Computed values

TiPtSi2 (space group Pmn21), (100) surface, 8.0 Å film / RPBE / computed band gap 0.00 eV
wurtzite aluminium nitride (space group P63mc), (10-10)-oriented surface, 8.1 Å thick layer / HSE06@PBE / computed band gap 3.84 eV [experiment: bulk AlN (adamantine, P63mc): band gap 6.2 eV (300 K)]
GeSb2Se2Te2 (space group R3m), nanosheet, 2-layer stack / hybrid DFT (HSE06) (remark: doubtful: the gap is so narrow that the bands may be crossed or inverted) / computed band gap 0.12 eV
vanadium(IV) sulfide (space group P-3m1), nanosheet, 1-layer / PW91 / computed band gap 0.00 eV
SnZnSe2 (tin zinc selenide) (space group R3m), nanosheet, 3-layer stack / HSE03 (remark: doubtful: the gap is so narrow that the bands may be crossed or inverted) / computed band gap 0.10 eV
WSSe (space group P-3m1), nanosheet, 2-layer stack / HSE06@PBE / computed band gap 1.84 eV [experiment: WSSe (P3m1): optical gap 1.9 eV (film, 1 layer, 0 K, photoluminescence)]
Ru2NiSi6 (ruthenium nickel silicide) (space group Immm), (100)-oriented surface, 7.7 Å thick layer / DFT (PBEsol) / computed band gap 0.00 eV
B27 titanium monosilicide, (100)-oriented surface, 6.5 Å thick layer / DFT (r2SCAN) (remark: doubtful: so small a gap may close between the k-points) / computed band gap 0.03 eV [experiment: bulk TiSi (Pnma): band gap 0 eV (metallic, no gap)]